crystal  symmetry  system  measured  functional  remark  result
monoclinic GaCuCl<sub>4</sub>  C2/m, no. 12  -  -  PBE+D3(BJ)  -  lattice constant a 11.72 Å; lattice constant b 3.556 Å; lattice constant c 6.197 Å; density 3.607 g/cm³; mean distance to the nearest neighbour 2.395 Å; β of the conventional cell 101.3 °
tetragonal ordered PbZr<sub>0.5</sub>Ti<sub>0.5</sub>O<sub>3</sub>  P4mm, no. 99  -2% biaxial strain in the (001) plane  -  DFT (PBEsol)  -  lattice constant a 3.909 Å; lattice constant c 8.816 Å; density 8.006 g/cm³; mean distance to the nearest neighbour 2.045 Å; shortest distance from Ti to its first shell of neighbours 1.756 Å; longest distance from Ti to its first shell of neighbours 1.756 Å
orthorhombic TaTlS<sub>3</sub>  Pnma, no. 62  +0.75% uniaxial strain along [100]  TaTlS3 (Pnma): a = 9.228, b = 3.503, c = 14.209 Å (diffraction, on the paper's own axes)  DFT (r2SCAN)  -  lattice constant a 9.395 Å; lattice constant b 3.522 Å; lattice constant c 14.39 Å; density 6.717 g/cm³; mean distance to the nearest neighbour 2.512 Å; shortest distance from S to its first shell of neighbours 2.240 Å
hexagonal ordered In<sub>0.5</sub>Ga<sub>0.5</sub>Se<sub>0.5</sub>Te<sub>0.5</sub>  P-6m2, no. 187  -  -  PBE+D3(BJ)  -  lattice constant a 4.056 Å; lattice constant c 16.70 Å; density 5.459 g/cm³; mean distance to the nearest neighbour 2.612 Å
orthorhombic iron diselenide  -  -  a = 4.804, b = 5.784, c = 3.586 Å (diffraction, on the paper's own axes), density 7.139 g/cm³ (ferroselite, calculated from measured cell, X-ray)  DFT (PBE)  doubtful  lattice constant a 4.801 Å; lattice constant b 5.774 Å; lattice constant c 3.598 Å; density 7.118 g/cm³; mean distance to the nearest neighbour 2.366 Å
hexagonal InTaScC  P6<sub>3</sub>mc, no. 186  -1.6% biaxial strain in the (0001) plane  -  DFT (PBEsol)  -  lattice constant a 3.155 Å; lattice constant c 14.73 Å; density 9.227 g/cm³; mean distance to the nearest neighbour 2.390 Å; shortest distance from C to its first shell of neighbours 2.149 Å; longest distance from C to its first shell of neighbours 2.230 Å
orthorhombic ordered Hf<sub>0.4</sub>Zr<sub>0.4</sub>Ti<sub>0.2</sub>N  Immm, no. 71  -  -  DFT (PBEsol)  -  lattice constant a 3.161 Å; lattice constant b 4.476 Å; lattice constant c 15.81 Å; density 9.757 g/cm³; mean distance to the nearest neighbour 2.218 Å; shortest distance from Ti to its first shell of neighbours 2.204 Å
rhombohedral InSc<sub>3</sub>O<sub>6</sub>  R3, no. 146  -2.4% uniaxial strain along [0001]  -  DFT (PBE)  -  lattice constant a 5.451 Å; lattice constant c 14.16 Å; density 4.727 g/cm³; mean distance to the nearest neighbour 2.084 Å; shortest distance from O to its first shell of neighbours 2.076 Å; longest distance from O to its first shell of neighbours 2.297 Å
Ru4GeSi3  R3  +3% uniaxial strain along [0001]  -  DFT (PBEsol)  -  lattice constant a 6.610 Å; lattice constant c 8.502 Å; density 8.688 g/cm³; mean distance to the nearest neighbour 2.396 Å; shortest distance from Ge to its first shell of neighbours 2.468 Å; longest distance from Ge to its first shell of neighbours 2.969 Å
monoclinic PtNbS<sub>4</sub>  P2/m, no. 10  at 1 GPa  -  PBE+D3(BJ)  -  lattice constant a 5.341 Å; lattice constant b 3.482 Å; lattice constant c 5.918 Å; density 6.280 g/cm³; mean distance to the nearest neighbour 2.419 Å; shortest distance from Nb to its first shell of neighbours 2.435 Å
monoclinic ordered NbMoSe<sub>2.5</sub>S<sub>0.5</sub>  Pm, no. 6  -  -  DFT (PBE)  -  lattice constant a 6.583 Å; lattice constant b 3.369 Å; lattice constant c 9.119 Å; density 6.842 g/cm³; mean distance to the nearest neighbour 2.535 Å; β of the conventional cell 105.1 °
CoNiSi2  Pmn21  -  -  DFT (LDA)  -  lattice constant a 3.122 Å; lattice constant b 5.133 Å; lattice constant c 5.682 Å; density 6.340 g/cm³; mean distance to the nearest neighbour 2.239 Å; shortest distance from Co to its first shell of neighbours 2.252 Å